Calculated properties

With DFT (PBE), we obtain for a (110)-oriented surface of TaVRu$_{2}$ (P4/mmm) (film 8.3 angstroms in thickness) (remark: doubtful: it includes the strain energy of another functional's geometry) an E$_{surf}$ of 2.57 J/m².
Calculations on Pb$_{2}$GeSi$_{3}$C$_{3}$Sn$_{3}$ (Cm) with DFT-LDA yield a heat of formation of 0.57 eV atom⁻¹.
Calculations on the (11-20) surface of YCuTe2 (P3m1) (4.3 Å film) with DFT (PBEsol) yield a theoretical lowest direct bandgap of 1.508 eV.
Calculations on TiSb$_{2}$ (I4/mcm) with r2SCAN meta-GGA yield a unit-cell edge length a of 6.700 angstrom and a lattice parameter c of 5.801 angstrom. Experiment gives it a = 6.666, c = 5.817 Å (CuAl2 type).
Calculations on an isolated sheet of WSTe (P$\bar{3}$m1) (1 ML) with rev-vdW-DF2 yield a cleaving energy of 0.38 J/m².
Calculations on a (110)-oriented surface of TaNbWC$_{3}$ (I4mm) (film 6.6 angstroms in thickness) with MS2 yield a N(E) within ~0.2 eV of E$_{F}$ of 0.459 states/eV per atom.
With HSE06 hybrid DFT, we obtain for a neutral V vacancy in V2AlO4 (I41/amd) (28-atom cell) a net μ$_{spin}$ per cell of 1 μB and a largest atomic spin magnetic moment of 1.933 μB.
Calculations on ZrB12 (Fm-3m) with DFT (PBEsol) yield a unit-cell edge length a of 7.368 angstrom, a density of 3.669 g/cm^3, an average nearest-neighbour interatomic distance of 1.758 angstrom and a minimum atomic pair distance r$_{min}$ of 1.677 angstrom. In the lab, it shows a = 7.407 Å (293 K, diffraction) and a density of 3.7 g/cm³ (UB12 type).
Calculations on In substituting for Pb in cotunnite (PbCl2) (Pnma) (1 in 8) with DFT-LDA yield a net μ$_{spin}$ per cell of 1 μB and a largest atomic spin magnetic moment of 0.437 μB.
With DFT (PBEsol), we obtain for VNbO$_{4}$ (P$\bar{4}$2$_{1}$m) a N(E) within ~0.4 eV of E$_{F}$ of 0.383 states/eV per atom, a spin polarization P close to the Fermi level of 74.15 % and a largest atomic spin magnetic moment of 1.276 μB.
With r2SCAN meta-GGA, we obtain for ilmenite-type AgBiO$_{3}$ a theoretical band gap of 0.00 eV. When it is measured, the optical gap is 0.8 eV (diffuse reflectance).
With DFT (PBE), we obtain for a (11$\bar{2}$0)-oriented surface of MgZnO$_{2}$ (P3m1) (film 9.9 angstroms in thickness) an average nearest-neighbour interatomic distance of 1.949 angstrom, a vertical distance between the film's topmost and bottommost nuclei of 8.315 angstrom and a minimum atomic pair distance r$_{min}$ of 1.887 angstrom.